DFT results

According to PET-OMat-S (machine-learned potential), YSc2N3 in Cmcm (-2.25% [010] uniaxial strain) has a volume of 14.8 Å³ per atom.
According to r2SCAN, NiPt in P3m1 (non-spin-polarized) (remark: doubtful) has a density of states within about 0.4 eV of the Fermi level of 1.748 states/eV per atom.
At the PET-OMat-S (machine-learned potential) level, Ta5NbN6 in Cm shows a volume of 11.6 Å³ per atom.
According to WC, ScBi2FeO6 in R3 has a largest spin moment on one atom of 3.900 μB.
At the WC level, HfTiSi2 in Pmn21 (+1% uniaxial strain along [100]) shows a density of states within about 0.2 eV of the Fermi level of 0.265 states/eV per atom.
At the PBEsol level, YSbO4 in I41/amd shows a shear modulus (Hill average) of 45.17 GPa, a Young's modulus (Hill average) of 121.5 GPa, an elastic constant C11 of 216.0 GPa, an elastic constant C12 of 57.09 GPa and an elastic constant C13 of 92.44 GPa.
According to MACE-MPA-0 (machine-learned potential), Hf5TiN6 in C2/m has a bulk modulus of 277 GPa.
At the LDA level, Mn6SnBi in P-6m2 (-3% biaxial strain in the (11-20) plane) shows a largest spin moment on one atom of 2.019 μB.
According to PET-OMat-S (machine-learned potential), In2GaAl3P6 in Cm (+1% [010] uniaxial strain) has a volume of 22.7 Å³ per atom.
At the PBEsol level, Sr2SnS4 in Ama2 (biaxially strained by +1.2% in the (010) plane) shows a volume of 26.6 Å³ per atom. Experimentally, unstrained Sr2SnS4 (Ama2) has a volume of 26.61 Å³/atom (diffraction).
According to MACE-MPA-0 (machine-learned potential), PbGeSSe in R3m has an elastic constant C44 of 12.67 GPa, a Poisson's ratio (Hill average) of 0.299, a longitudinal speed of sound in a polycrystal of 2.754 km/s, a transverse speed of sound in a polycrystal of 1.476 km/s and an elastic Debye temperature of 167.0 K.
At the PBE level, LaAg2 in P6/mmm (keeping the LaCu2 lattice) shows a density of states within about 0.2 eV of the Fermi level of 0.587 states/eV per atom and a mean Fermi velocity of 5.532 10⁵ m/s.
According to rSCAN, TiOSe in F-43m has a volume of 15.4 Å³ per atom.
At the PBEsol level, PbZnSTe in P4/mmm (at 1.5 GPa) shows a density of states within about 0.2 eV of the Fermi level of 0.325 states/eV per atom and a mean Fermi velocity of 5.909 10⁵ m/s.
At the r2SCAN level, ZrGa2-type TiAl2 (+1.5% equibiaxial strain in (001), other strain components zero) shows a density of states within about 0.2 eV of the Fermi level of 0.416 states/eV per atom.
According to LDA, ordered In0.25Ga0.75P in R3m has a theoretical smallest direct gap of 0.947 eV.